Computed values

At the PET-OMat-S (machine-learned potential) level, monoclinic CuBaB2O5 (C2, #5) (+4.5% (001) biaxial strain) shows a volume of 14.1 Å³/atom. As measured, unstrained CuBaB2O5 (C2) has a volume of 13.04 Å³/atom (diffraction).
According to HSE06, rock-salt YbSe (remark: 4f levels left out) has a theoretical smallest direct gap of 3.572 eV.